Calculated properties

Q: What does r2SCAN give for PrSi (Pnma, No. 62) (remark: 4f moments left out)?
A: The net magnetic moment μ is 0.00 μB/atom.
Measurements on PrSi (Pnma) find a saturation moment per atom of 1.44 μB (FeB-type orthorhombic, single crystal, 2 K, isothermal magnetisation).

Q: What does r2SCAN give for the (112) surface of YS2 (P21/c)?
A: The surface energy γ is 0.61 J m⁻².